Calculated properties

Within HSE06 hybrid DFT, Ca3SiO [Imma, No. 74] is found to have a calculated band gap of 0.59 eV. In experiments on Ca3SiO (Imma), the band gap is 0.87 eV (powder, diffuse reflectance).

Within optB88-vdW, WAlS4 [Cmmm, No. 65] (remark: without LO-TO splitting) is found to have a highest zone-center phonon of 431 cm⁻¹.

Within DFT-LDA, CdLa2PbO6 [R3, No. 146] (remark: without LO-TO splitting) is found to have a highest zone-center phonon of 548 cm⁻¹.

Within DFT-LDA, GaIn3As2BiSb [Cm] (remark: doubtful: it includes the strain energy of another functional's geometry) is found to have a formation energy of -0.10 eV per atom.

stannite CZSiS [I-42m, No. 121] was studied in r2SCAN meta-GGA, where its lowest optical phonon at the zone centre (negative if imaginary) equals 84.98 cm⁻¹, its mean lattice thermal conductivity at 300 K equals 7.657 W/(m K), its lattice thermal conductivity across the c axis at 300 K equals 7.822 W/(m K), its lattice thermal conductivity along the c axis at 300 K equals 7.325 W/(m K) and its mean lattice thermal conductivity at 300 K with a single isotope of each element equals 7.735 W/(m K).

Within HSE06 hybrid DFT, BaSrMgB2S6 [Cm] (+2% biaxial strain in the (100) plane) is found to have a calculated smallest direct gap of 2.733 eV.

HfZr4Ag [P4/mmm, No. 123] was studied in optB88-vdW, where its calculated band gap equals 0.00 eV.

Bi3InS6 [R3m] was studied in r2SCAN+D4 (remark: doubtful: it includes the strain energy of another functional's geometry), where its formation energy equals -0.56 eV per atom.

InGaP2 [P-4m2, No. 115] (superlattice, 2/2 stacking) was studied in DFT (PBEsol), where its volume equals 22.7 Å³ per atom.

Within HSE06+D3(BJ), BiRhI6 [C2] (-2.25% uniaxial strain along [100]) is found to have a lowest optical phonon at the zone centre (negative if imaginary) of 22.66 cm⁻¹.

Within PET-MAD-S 1.6 (machine-learned potential), Rb2PtH4 [I4/mmm, No. 139] is found to have a volume of 21.0 Å³ per atom.

Within AM05+SOC, CoPdAgIn [Pmmm, No. 47] (+1.5% shear, axes [001] and [010]) is found to have a density of states within about 0.2 eV of the Fermi level of 1.075 states/eV per atom, a largest spin moment on one atom of 1.378 μB and a largest orbital moment on one atom, in size of 0.144 μB.

CsKCd2SPo2 [Cm] was studied in DFT-LDA, where its volume equals 34.6 Å³ per atom.

InB3N4 [P-4m2, No. 115] was studied in TASK, where its calculated smallest direct gap equals 2.163 eV.

In2Ga2As3Sb [P3m1, No. 156] (uniaxially strained by +0.8% along [1-100]) was studied in r2SCAN meta-GGA, where its mean transverse strain equals -0.213 %.

Within r2SCAN meta-GGA, TaW3 [P4/mmm, No. 123] is found to have a calculated band gap of 0.00 eV.